[PBE+D3(BJ)] alpha-tin monoxide [P4/nmm, tetragonal]: cell volume per atom = 17 Å³/atom [observed: volume = 18.13 Å³/atom (296 K, diffraction)]
[r2SCAN+D3(BJ)-ATM] rhombohedral In3GaO6 (indium gallium oxide) [R3, rhombohedral]: cell volume per atom = 12 Å³/atom
[PET-MAD-S 1.6 (machine-learned potential)] rhombohedral Li2TaNbO6 (lithium tantalum niobium oxide) [R3, rhombohedral]: cell volume per atom = 11 Å³/atom
[HSE06@PBE] Ge4SSe2Te [Pm], +1.12% shear strain between [100] and [010]: computed band-gap energy = 1.1 eV
[GFN1-xTB (tight binding)] rhombohedral Ga3Al2As4Sb [R3m, rhombohedral], biaxially strained by +2.4% in the (0001) plane: energy relative to the unstrained structure = 9.607 meV/atom, mean biaxial stress (tension positive) = 2.579 GPa
[MACE-MPA-0 (machine-learned potential)] β-pyrochlore CsW2O6, biaxially strained by +1% in the (001) plane: energy relative to the unstrained structure = 1.935 meV/atom, mean biaxial stress (tension positive) = 1.885 GPa
[r2SCAN] YLuCl6 (yttrium lutetium chloride), freestanding sheet, under an in-plane biaxial strain of +1.5% (remark: without LO-TO splitting): highest phonon wavenumber at q = 0 (without LO–TO splitting) = 289 cm⁻¹
[MACE-MPA-0 (machine-learned potential)] cubic GdTiO3 (gadolinium titanium oxide) [Pm-3m, cubic]: formation energy per atom = -3.2 eV atom⁻¹
[LDA] rock-salt SnTe [Fm-3m]: modulus of rigidity (Hill average) = 32.79 GPa, VRH-averaged elastic modulus E = 81.14 GPa, c11 = 148.0 GPa, c12 = 3.18 GPa, c44 = 18.05 GPa, Poisson's ratio (Hill) = 0.237 [observed: shear modulus = 20.8 GPa (isotropic average of measured elastic constants), Young's modulus = 51.2 GPa (ultrasonic pulse echo), C11 = 109.3 GPa (298 K), C12 = 2.1 GPa (298 K), C44 = 11.72 GPa (298 K), Poisson's ratio = 0.267 (isotropic average of measured elastic constants)]
[PBE+D3(BJ)] Janus SnSSe: modulus of rigidity (Hill average) = 21.67 GPa, VRH-averaged elastic modulus E = 54.04 GPa, c12 = 30.95 GPa, c13 = 15.90 GPa, c33 = 31.71 GPa
[LDA] HgAl2Te4 [I-4], at 2 GPa: mh* (harmonic average over directions) = 0.225 m0
[PET-OMat-S (machine-learned potential)] Co4HfZrSi4 [Cmmm], +4.5% shear strain between [001] and [100]: energy relative to the unstrained structure = 6.779 meV/atom, shear component of the stress tensor = 3.558 GPa
[PET-OMAD-S (machine-learned potential)] HgZn3Se2Te2 [P3m1], +3% biaxial strain in the (0001) plane, other dimensions held: energy relative to the unstrained structure = 15.09 meV/atom, mean biaxial stress (tension positive) = 2.841 GPa
[PBE] orthorhombic MoGeSi [Cmmm, orthorhombic], +1.2% [001] uniaxial strain: electronic density of states near the Fermi level (within about 0.2 eV) = 0.140 states/eV per atom, energy relative to the unstrained structure = 2.290 meV/atom, uniaxial stress (tension positive) = 4.349 GPa
[PBE] GeSb2SeTe3, sheet: mh* (harmonic average over directions) = 0.736 m0
[PET-OMat-S (machine-learned potential)] monoclinic Hf2VC3 (hafnium vanadium carbide) [P2/m, monoclinic]: formation energy per atom = -0.7 eV atom⁻¹
[PBE+U] cubic cadmium selenide [F-43m, cubic]: modulus of rigidity (Hill average) = 15.07 GPa, VRH-averaged elastic modulus E = 40.69 GPa, c11 = 56.87 GPa, c12 = 39.49 GPa, c44 = 21.79 GPa [observed: CdSe (F-43m): Young's modulus = 53 GPa (film, on GaSb (211)B substrate, nanoindentation); CdSe (P63mc): shear modulus = 15.3 GPa]
[PBE] cubic Li4ZnCd3As4 (lithium zinc cadmium arsenide) [P-43m, cubic], at 2 GPa: computed Eg (direct) = 0.175 eV
[r2SCAN+rVV10] trigonal HfSnS2Se2 [P3m1, trigonal], biaxially strained by +1.5% in the (0001) plane: energy relative to the unstrained structure = 5.040 meV/atom, mean biaxial stress (tension positive) = 2.236 GPa
[PBEsol] orthorhombic Cd2VO4 (cadmium vanadium oxide) [Fmmm, orthorhombic], constrained to the Cd2MnO4 lattice (remark: doubtful): electronic density of states near the Fermi level (within about 0.4 eV) = 0.394 states/eV per atom
[MACE-MPA-0 (machine-learned potential)] trigonal intermetallic Co4Cu3Al7 [P3m1, trigonal]: lowest zone-center optical phonon frequency (negative if imaginary) = 34.34 cm⁻¹
[PET-OMat-S (machine-learned potential)] monoclinic Pd8GeSi7 [Pm, monoclinic]: formation energy per atom = -0.5 eV atom⁻¹
[LDA] titanium disulfide, freestanding sheet: lowest zone-center optical phonon frequency (negative if imaginary) = 167.8 cm⁻¹
[PBE+D3(BJ)] trigonal TiWS3Se [P3m1, trigonal], (0001) plane strained biaxially by +1.5%, remaining dimensions unchanged: energy relative to the unstrained structure = 5.673 meV/atom, mean biaxial stress (tension positive) = 3.380 GPa